DFT results

Crystal & Symmetry & System & measured & Theory & Remark & Result \\
\hline
orthorhombic inverse perovskite Ca3SiO & No. 62 & - & - & r2SCAN & - & rms vibrational amplitude of O in the a direction at 298 K 0.080 Å; b-axis RMS displacement of O at 298 K 0.080 Å; u_rms,∥c(O, 298 K) 0.080 Å \\
CaLa2HfO6 & No. 14 & - & - & r2SCAN & - & rms atomic displacement of calcium per Cartesian direction at 298 K 0.072 Å; rms atomic displacement of lanthanum per Cartesian direction at 298 K 0.078 Å; rms atomic displacement of hafnium per Cartesian direction at 298 K 0.061 Å; rms atomic displacement of oxygen per Cartesian direction at 298 K 0.095 Å \\
wurtzite ZnTe & P63mc & - & - & r²SCAN+rVV10 and r²SCAN & - & electron polaron coupling constant α 0.243; electron-polaron binding energy Eb 6.3 meV; electron polaron effective mass 0.12 m_0; dimensionless Fröhlich hole–phonon coupling constant 0.525; polaron binding energy for holes 14 meV; effective mass of the hole polaron 0.74 m_0 \\
AgBiIn4S8 & No. 160 & absolute temperature 300 K & - & r2SCAN & - & phonon thermal conductivity along the a axis 1.6 W/m·K; κL along b 1.6 W/m·K; lattice thermal conductivity along the c axis 1.9 W/m·K \\
SrZrGe2O7 & C2 & - & - & r2SCAN & - & static dielectric constant κ 12.7 \\
RbCaAs & No. 129 & absolute temperature 300 K & - & r²SCAN+rVV10 & - & lattice thermal conductivity (kL) 1.8 W/m·K; isotopically pure lattice thermal conductivity 1.9 W/m·K; polycrystalline lattice thermal conductivity (100 nm grain size) 1.5 W/m·K; lattice component of thermal diffusivity 1.6 mm²/s; volumetric heat capacity at constant volume 1.16 MJ/(m³ K); heat-capacity-weighted anharmonic phonon linewidth as a percentage of frequency 2.9 \\
LaCuSnSe3 & P21/m & holes & - & r²SCAN+SOC & The undoped crystal's own electrons and holes change the coefficient by 10 μV/K or more up to 10¹⁸ per cm³ at 900 K, and the second set's often at heavier doping and lower temperature too. Those values hang on the gap, and on giving electrons and holes the same relaxation time. r2SCAN usually makes a gap too narrow & thermoelectric power (TEP) at room temperature with doping of 1e+18 per cubic centimetre 524 μV/K; thermoelectric power (TEP) at room temperature with doping of 1e+19 per cubic centimetre 328 μV/K; thermoelectric power (TEP) at room temperature with doping of 1e+20 per cubic centimetre 156 μV/K; thermoelectric power (TEP) at room temperature with doping of 1e+21 per cubic centimetre 66 μV/K \\
In2O(PO4) & No. 2 & - & - & r2SCAN & - & strongest infrared line wavenumber 1022 cm⁻¹; absolute infrared intensity of the most intense band 1143 km/mol; IR intensity summed over all modes 6089 km/mol; ωLO,max 1128 cm⁻¹ \\
Co3AsO8 & C2/m & - & - & r²SCAN+U & without LO-TO splitting & highest optical phonon frequency at Γ 687 cm⁻¹ \\
CaAgAs & No. 189 & - & volume 21.32 Å³/atom (diffraction) & r2SCAN & - & average volume per atom 21.4 A^3/atom \\
BiB2O4(OH) & No. 144 & - & - & r2SCAN & - & NLO coefficient d_powder 2.70 pm/V; maximum second-order NLO coefficient d for co-polarized fundamental and SH waves 3.73 pm/V; Miller coefficient 0.108 pm/V \\
Na5CaBr7 & No. 63 & - & - & r²SCAN+rVV10 & - & Na–Br nearest-neighbor distance 2.87 Å; Ca–Br nearest-neighbor distance 2.91 Å \\
TaCo3 & No. 166 & - & - & r2SCAN & without LO-TO splitting & highest optical phonon frequency at Γ 292 cm⁻¹ \\
Ca6P3N & No. 148 & - & - & r²SCAN+rVV10 & - & constant-volume specific heat capacity at 298 K 0.651 kJ/(kg K) \\
PtSi2 & No. 58 & - & - & r2SCAN & - & percent expansion of the a axis for 1% volume expansion 0.13; axial strain εb (%) at a volume strain of 1% 0.28; axial strain εc (%) at a volume strain of 1% 0.59 \\
Cs2Pt3O8 & C2/m & - & - & r2SCAN & - & rms atomic displacement of cesium per Cartesian direction at 0 K 0.046 Å; rms atomic displacement of platinum per Cartesian direction at 0 K 0.028 Å; rms atomic displacement of oxygen per Cartesian direction at 0 K 0.055 Å \\
Gd2S3-type Sc2O3 & - & electrons & - & HSE06+SOC & - & thermoelectric power (TEP) at 600 K with doping of 1e+18 per cubic centimetre -553 μV/K; thermoelectric power (TEP) at 600 K with doping of 1e+19 per cubic centimetre -356 μV/K; thermoelectric power (TEP) at 600 K with doping of 1e+20 per cubic centimetre -171 μV/K; thermoelectric power (TEP) at 600 K with doping of 1e+21 per cubic centimetre -50 μV/K \\
hexagonal Pd2Ge & P-62m & at 300 K & - & r2SCAN & - & frequency at which the normalised accumulated lattice thermal conductivity reaches 50% 43 cm⁻¹; frequency at which the normalised accumulated lattice thermal conductivity reaches 90% 144 cm⁻¹ \\
ZnPtIrO6 & No. 163 & absolute temperature 300 K & - & r2SCAN & - & phonon thermal conductivity along the a axis 7.7 W/m·K; κL along b 7.7 W/m·K; lattice thermal conductivity along the c axis 3.7 W/m·K \\
Ag2BeGeSe4 & No. 82 & absolute temperature 300 K & - & r2SCAN & - & cubic anharmonic force as a percentage of the harmonic force at classical thermal displacements 21; percentage of the inverse lifetime of heat-carrying phonons due to four-phonon collisions 31; wave-like tunneling share of κL in percent 16 \\
K3Co(CN)6 & P21/c & - & - & r2SCAN & - & maximum phonon frequency 2209 cm⁻¹ \\
MgAlCrS4 & No. 74 & absolute temperature 300 K & - & r2SCAN & - & phonon thermal conductivity in the a direction inside one 100 nm grain 6.9 W/m·K; κL along b in a single 100 nm grain 8.2 W/m·K; c-axis lattice thermal conductivity of a single 100 nm grain 7.0 W/m·K \\
PdGeS & Pca21 & electrons & - & r²SCAN+SOC & The undoped crystal's own electrons and holes change the coefficient by 10 μV/K or more up to 10¹⁹ per cm³ at 600 K and up to 10²⁰ at 900 K, and the second set's often at heavier doping and lower temperature too. Those values hang on the gap, and on giving electrons and holes the same relaxation time. r2SCAN usually makes a gap too narrow. HSE06 gives these bands a gap of 0.46 eV & (S²σ/τ)_max at room temperature 7.2 ×10¹⁰ W/(m K² s); (S²σ/τ)_max at T = 600 K 26 ×10¹⁰ W/(m K² s); (S²σ/τ)_max at T = 900 K 51 ×10¹⁰ W/(m K² s) \\
Gd2HfO5 & No. 15 & - & - & r2SCAN & - & rms atomic displacement of gadolinium per Cartesian direction at 298 K 0.077 Å; rms atomic displacement of hafnium per Cartesian direction at 298 K 0.067 Å; rms atomic displacement of oxygen per Cartesian direction at 298 K 0.097 Å \\